Computed values

1. orthorhombic HgCd4Te5 (space group Imm2, no. 44): Stillinger-Weber (force field) minimum optical phonon frequency ω_min at the Γ point (imaginary modes negative) 39.80 1/cm
2. orthorhombic MoHfSi4C6 (space group Pmm2, no. 25): HSE06 V/N 11.5 Å3/atom
3. hexagonal Ga5C3N (space group P6_3mc, no. 186), using the Al5C3N cell parameters: HISS calculated Eg (direct) 2.256 eV
4. trigonal In3As2S (space group P-3m1, no. 164): TM calculated E_gap 0.00 eV
5. cubic InCuAgHf (space group F-43m, no. 216): r2SCAN V/N 17.6 Å3/atom
6. tetragonal NiPt2Hf (space group P4/mmm, no. 123): r2SCAN formation energy -0.96 eV/atom
7. monoclinic CoAs2: B1WC (remark: doubtful) calculated E_gap 0.72 eV; vs expt.: band gap 0.35 eV (thermal gap, approximate)
8. tetragonal Ti2Hf2GeSi (space group P4mm, no. 99): HSE06 second-order elastic constant C33 309.6 GPa, second-order elastic constant C44 96.49 GPa, Hill-averaged Poisson ratio 0.268
9. tetragonal InCu2Ni (space group P4/mmm, no. 123): PBEsol+SOC N(E) within ~0.2 eV of EF 0.483 states/eV per atom
10. tetragonal Sn2Rh (space group I4/mcm, no. 140): MACE-MPA-0 (machine-learned potential) (remark: without LO-TO splitting) highest phonon wavenumber at q = 0 (without LO–TO splitting) 161 1/cm
11. triclinic CaGe2O5: r²SCAN+D3(BJ)-ATM V/N 11.3 Å3/atom; vs expt.: volume 11.35 Å³/atom (diffraction)
12. rhombohedral V2NbS6 (space group R-3, no. 148): LDA N(E) within ~0.2 eV of EF 0.715 states/eV per atom, spin polarization P close to the Fermi level 5.04 %, max. atomic spin moment ms 0.420 μB
13. L12 Pd3V: r²SCAN+rVV10 (remark: not the ground state; doubtful: it includes the strain energy of another functional's geometry) formation energy -0.26 eV/atom
14. hexagonal Pt6ZrSi4 (space group P-6m2, no. 187): r²SCAN+rVV10 formation energy -0.81 eV/atom
15. rhombohedral Sc3LaO6 (space group R-3, no. 148), using the YSc3O6 cell parameters: r2SCAN ⟨dNN⟩ 2.050 Å, average nearest-neighbor distance at the 6-coordinate La site 2.369 Å
16. hexagonal ZrHfCS (space group P-6m2, no. 187): vdW-DF-C09 N(E) within ~0.2 eV of EF 0.194 states/eV per atom